{"compound": "cobalt titanium silicide (Co₂TiSi)", "space_group": "P4/mmm", "method": "DFT-r2SCAN", "formation energy E_f of the most favorable swap defect between two different elements [eV]": -1.01}
{"compound": "CsIn₂GaSb₂Te₂", "space_group": "I-4m2", "method": "r2SCAN+rVV10", "magnetic moment per atom [μ_B/atom]": 0.00}
{"compound": "tantalum niobium carbide (TaNbC₂)", "space_group": "P4/nmm", "system": "(001) face", "method": "DFT-r2SCAN", "remark": "on (001), O next to Ta, H to C and Ta", "r2SCAN H₂O(g) dissociative chemisorption barrier [eV]": 0.01, "r²SCAN barrier height ΔE‡ for dissociating adsorbed H₂O [eV]": 0.62, "r²SCAN transition state energy for dissociative chemisorption of H₂O [eV]": 0.01}
{"compound": "strontium calcium oxide (SrCaO₂)", "space_group": "R-3m", "method": "r2SCAN+rVV10", "average volume per atom [Å³ per atom]": 15.3}
{"compound": "Sr(HF₂)₂", "space_group": "Fddd", "method": "r2SCAN+U, scaled to measurement", "r2SCAN+U-derived photon energy of Mn(II) emission [eV]": 2.39}
{"compound": "samarium gold antimonide (Sm₃Au₃Sb₄)", "space_group": "I-43d", "method": "DFT-r2SCAN", "average volume per atom [Å³ per atom]": 25.0}
{"compound": "barium iridium platinum silicide (Ba₂IrPtSi₂)", "space_group": "Cmc2₁", "system": "(100) face", "method": "DFT-r2SCAN", "surface energy [J m⁻²]": 0.51}
{"compound": "L12 Cu3Au", "space_group": "Pm-3m", "method": "DFT-r2SCAN", "average volume per atom [Å³ per atom]": 13.0, "lab value": "volume 13.08 Å³/atom (diffraction)"}
{"compound": "TiSn₄Ge₃O₁₂", "space_group": "R-3", "method": "DFT-r2SCAN", "volumetric mass density [g/cm³]": 4.96, "formation energy with respect to competing phases [meV/atom]": 11, "energy of cohesion [eV/atom]": 5.05}
{"compound": "K5Bi4InSe2S8", "space_group": "R-3m", "method": "r2SCAN+rVV10", "formation enthalpy [eV/atom]": -0.97}
{"compound": "Li₈PbCd₃Sn₄S₁₅", "space_group": "Pm", "method": "DFT-r2SCAN", "average volume per atom [Å³ per atom]": 23.6}
{"compound": "Y₄As₂Se₃", "space_group": "P-3m1", "system": "chlorine at the selenium position", "method": "the study of a defect (r2SCAN+rVV10, against HSE06's band edges)", "ΔHf of the defect at EF = E_VBM + Eg/2 in its most favorable growth limit [eV]": -0.78}
{"compound": "MoTeO6", "space_group": "P-1", "method": "r2SCAN+U", "average volume per atom [Å³ per atom]": 12.1}
{"compound": "Ta₆SeS", "space_group": "P4mm", "method": "r2SCAN+D4", "E_exf [meV/Å^2]": 28.1, "exfoliation energy E_exf (dispersion term omitted) [meV/Å^2]": 10.6}
{"compound": "samarium beryllium aluminum oxide (Sm₃BeAlO₇)", "space_group": "P6₃", "system": "(11-20) face", "method": "DFT-r2SCAN", "remark": "on (11−20), C next to Sm, H to O and Sm", "r2SCAN CH₄(g) dissociative chemisorption barrier [eV]": 0.63, "r²SCAN barrier height ΔE‡ for dissociating adsorbed CH₄ [eV]": 0.94, "r²SCAN transition state energy for dissociative chemisorption of CH₄ [eV]": 0.63}
{"compound": "BaMn(PO4)2", "space_group": "C2/m", "method": "r2SCAN+U", "average volume per atom [Å³ per atom]": 13.1}
{"compound": "lutetium pyrosilicate", "space_group": "P2₁/c", "method": "DFT-r2SCAN", "K0 [GPa]": 153}
{"compound": "Ba₂NI", "space_group": "R-3m", "system": "(0001) face", "method": "r2SCAN+rVV10", "remark": "may be polar", "surface energy [J m⁻²]": 1.12}
{"compound": "BaLaH₃O", "space_group": "P2₁/m", "method": "DFT-HSE06", "calculated band gap [eV]": 3.77}
{"compound": "Ca₄Ga₂As₂Te₃", "space_group": "R-3m", "method": "r2SCAN+rVV10", "K0 [GPa]": 49}
{"compound": "1T-platinum disulfide", "method": "optB86b-vdW", "barrier height for layer gliding [meV/Å^2]": 5.90, "sliding barrier ΔE_slide (larger value if there are two inequivalent gaps) [meV/Å^2]": 5.90}
{"compound": "lanthanum yttrium oxide (La₅Y₃O₁₂)", "space_group": "P3m1", "method": "DFT-HSE06", "calculated smallest direct band-gap energy Eg,dir [eV]": 5.57, "calculated band gap in the presence of spin-orbit coupling [eV]": 5.36, "volumetric mass density [g/cm³]": 6.26, "formation energy with respect to competing phases [meV/atom]": 65}
{"compound": "LiHgAl3Si3O12", "space_group": "P-1", "system": "(110) surface", "method": "DFT-r2SCAN", "adsorption energy E_ads of NH₃ on a surface metal or metalloid cation [eV]": -1.87}
{"compound": "Ba₃NTe", "space_group": "Cmcm", "method": "DFT-r2SCAN", "remark": "the magnetic order is undecided", "largest local moment [μB]": 0.07, "net magnetization [T]": 0.05, "magnitude of the spin polarisation of the Fermi-level density of states [%]": 38}
{"compound": "intermetallic WIr", "space_group": "Pmma", "system": "(100) face", "method": "DFT-r2SCAN", "surface energy [J m⁻²]": 2.90}
{"compound": "CaY3MgInSe8", "space_group": "Pmc21", "method": "the study of doping limits (r2SCAN+rVV10, against HSE06's band edges)", "p-type Fermi level limit above Ev [eV]": 1.11, "n-type Fermi-level limit below EC [eV]": 0.85, "min(n-type doping limit below CBM, p-type doping limit above VBM) [eV]": 0.85}
{"compound": "Cs₂RbCuWTeS₄", "space_group": "P2₁/m", "method": "r2SCAN+rVV10", "G [GPa]": 6, "Young's modulus [GPa]": 15}
{"compound": "Zr₄SiN₃", "space_group": "P6₃/mmc", "system": "(0001) face", "method": "DFT-r2SCAN", "work function Φ [eV]": 4.74}
{"compound": "Re2GaAlSi2", "space_group": "P4mm", "method": "DFT-HSE06", "calculated smallest direct band-gap energy Eg,dir [eV]": 1.42, "calculated band gap in the presence of spin-orbit coupling [eV]": 0.74}
{"compound": "sodium lithium tungsten oxide (NaLi₃WO₅)", "space_group": "P-1", "system": "(010) face", "method": "DFT-r2SCAN", "remark": "may be polar", "surface energy [J m⁻²]": 0.90}
{"compound": "lead titanium tin oxide (PbTiSnO₆)", "space_group": "P2₁/c", "method": "G0W0 from r2SCAN", "calculated Eg (G0W0) [eV]": 2.90}
{"compound": "calcium zinc germanide (CaZnGe)", "space_group": "P6₃/mmc", "method": "DFT-PBEsol", "volumetric mass density [g/cm³]": 4.70, "formation energy with respect to competing phases [meV/atom]": -36, "DOS at EF [per eV per atom]": 0.14}